LDA predicts that rocksalt OSr (No. 225) has a volume of 16.4 Å³/atom. Experimentally, it has a volume of 17.01 Å³/atom (diffraction).
PBEsol gives rutile O₂Sn (at 3 GPa) a volume of 12.0 Å³/atom. When O2Sn (P42/mnm) at ambient pressure is measured, the volume is 11.92 Å³/atom (diffraction).